{"compound": "HfZrAs4", "space_group": "Pmn21", "system": "(100) surface, 3.7 Å film", "method": "PBEsol", "remark": "doubtful", "mean density of states in a window of roughly ±0.2 eV centred on EF [states/eV per atom]": 0.225}
{"compound": "Ge3Si2C", "space_group": "No. 44", "system": "(100) face, d_slab = 9.1 Å", "method": "LDA", "remark": "doubtful: the average over energy may be far from the value at the Fermi level itself, and can even change the other way", "mean density of states in a window of roughly ±0.2 eV centred on EF [states/eV per atom]": 0.163}
{"compound": "HfSeTe", "space_group": "No. 156", "method": "LDA", "mean density of states in a window of roughly ±0.2 eV centred on EF [states/eV per atom]": 0.246, "mean Fermi velocity ⟨vF⟩ [10⁵ m/s]": 4.259}
{"compound": "Heusler InAu2Lu", "system": "(110) face, d_slab = 7.4 Å", "method": "r2SCAN", "mean density of states in a window of roughly ±0.2 eV centred on EF [states/eV per atom]": 0.509}
{"compound": "WMoGeSi3", "space_group": "Amm2", "system": "(010) surface, 9.2 Å film", "method": "PW91", "remark": "doubtful", "mean density of states in a window of roughly ±0.2 eV centred on EF [states/eV per atom]": 0.520}
{"compound": "δ1-MoN", "system": "(11-20) face, d_slab = 8.5 Å", "method": "LDA", "mean density of states in a window of roughly ±0.2 eV centred on EF [states/eV per atom]": 0.622}
{"compound": "NaCl-type ScSe", "method": "PBEsol", "mean density of states in a window of roughly ±0.2 eV centred on EF [states/eV per atom]": 0.588, "mean Fermi velocity ⟨vF⟩ [10⁵ m/s]": 6.713}
{"compound": "WCa2N2", "space_group": "No. 12", "system": "(010) face, d_slab = 5.2 Å", "method": "PBE", "mean density of states in a window of roughly ±0.2 eV centred on EF [states/eV per atom]": 0.532}
{"compound": "Al2CaSi2", "space_group": "No. 164", "system": "(11-20) face, d_slab = 6.2 Å", "method": "LDA", "mean density of states in a window of roughly ±0.2 eV centred on EF [states/eV per atom]": 0.278}
{"compound": "SbNbSe4", "space_group": "No. 10", "system": "2D form, thickness of 3 layers", "method": "PBE+D3(BJ)", "mean density of states in a window of roughly ±0.2 eV centred on EF [states/eV per atom]": 0.193}
{"compound": "Fe2MoB4", "space_group": "No. 71", "system": "(001) face, d_slab = 12.5 Å", "method": "r2SCAN", "mean density of states in a window of roughly ±0.2 eV centred on EF [states/eV per atom]": 0.360, "spin polarization near EF [%]": -40.93, "highest spin magnetic moment among all atomic sites [μ_B]": 2.118}
{"compound": "IrLaSi3", "space_group": "No. 107", "system": "(100) face, d_slab = 8.6 Å", "method": "PBEsol+SOC", "mean density of states in a window of roughly ±0.2 eV centred on EF [states/eV per atom]": 0.465}
{"compound": "Ni2Fe3", "system": "(110)-oriented slab, ≈8-Å-thick layer, film plane {321} in the underlying cubic frame, outermost Fe exchanged for Mn", "method": "PBE", "mean density of states in a window of roughly ±0.2 eV centred on EF [states/eV per atom]": 1.060, "spin polarization near EF [%]": -55.34, "highest spin magnetic moment among all atomic sites [μ_B]": 3.532}
{"compound": "NiGe", "system": "(001)-oriented slab, thickness t ≈ 9 Å", "method": "PBE", "remark": "doubtful", "mean density of states in a window of roughly ±0.2 eV centred on EF [states/eV per atom]": 0.490}
{"compound": "GaTa2Sc2As", "space_group": "No. 22", "system": "(110) face, d_slab = 9.1 Å", "method": "r2SCAN+D3(BJ)", "remark": "doubtful: the average over energy may be far from the value at the Fermi level itself, and can even change the other way", "mean density of states in a window of roughly ±0.2 eV centred on EF [states/eV per atom]": 0.542}
{"compound": "CaYAsS", "space_group": "P4/mmm", "method": "revPBE", "mean density of states in a window of roughly ±0.2 eV centred on EF [states/eV per atom]": 0.034}
{"compound": "HfCu2P2", "space_group": "No. 164", "system": "(10-11) face, d_slab = 8.6 Å", "method": "RPBE", "mean density of states in a window of roughly ±0.2 eV centred on EF [states/eV per atom]": 0.429}
{"compound": "WNb", "space_group": "No. 65", "system": "(010) face, d_slab = 6.7 Å", "method": "PBE", "mean density of states in a window of roughly ±0.2 eV centred on EF [states/eV per atom]": 0.976}
{"compound": "MnV", "space_group": "Pm-3m", "system": "(110) surface, 8.0 Å film", "method": "PBEsol", "remark": "doubtful", "mean density of states in a window of roughly ±0.2 eV centred on EF [states/eV per atom]": 1.055}
{"compound": "FeI2", "space_group": "P-3m1", "method": "LDA", "remark": "not the ground state", "mean density of states in a window of roughly ±0.2 eV centred on EF [states/eV per atom]": 1.300, "mean Fermi velocity ⟨vF⟩ [10⁵ m/s]": 0.819, "spin polarization near EF [%]": -99.29, "highest spin magnetic moment among all atomic sites [μ_B]": 3.449, "experimental value": "ordered moment 3.7 μB (for Fe)"}
{"compound": "HfTiCrN3", "space_group": "No. 107", "method": "PBEsol", "mean density of states in a window of roughly ±0.2 eV centred on EF [states/eV per atom]": 0.362, "spin polarization near EF [%]": -6.08, "highest spin magnetic moment among all atomic sites [μ_B]": 1.945}
{"compound": "NiTiGe2", "space_group": "No. 31", "system": "(100) face, d_slab = 3.9 Å", "method": "r2SCAN", "mean density of states in a window of roughly ±0.2 eV centred on EF [states/eV per atom]": 0.460}
{"compound": "MnPSe3", "space_group": "C2/m", "system": "sheet, 1 layer", "method": "LDA", "remark": "not the ground state", "mean density of states in a window of roughly ±0.2 eV centred on EF [states/eV per atom]": 0.233, "spin polarization near EF [%]": 22.37, "highest spin magnetic moment among all atomic sites [μ_B]": 4.466}
{"compound": "TlMg2Ba", "space_group": "No. 225", "system": "(110) face, d_slab = 8.1 Å", "method": "r2SCAN", "remark": "doubtful", "mean density of states in a window of roughly ±0.2 eV centred on EF [states/eV per atom]": 0.540}